DFT results

Compound  Space group  Functional  Remark  Result  measured
Cd3Co3Mg2O8  No. 6  DFT (PBEsol)  not the ground state  density of states within about 0.4 eV of the Fermi level 0.482 states/eV per atom; spin polarisation near the Fermi level -88.46 %; largest spin moment on one atom 2.396 μB  -
Mo  No. 229  AM05  -  volume 15 Å³/atom  volume = 15.57 Å³/atom (diffraction)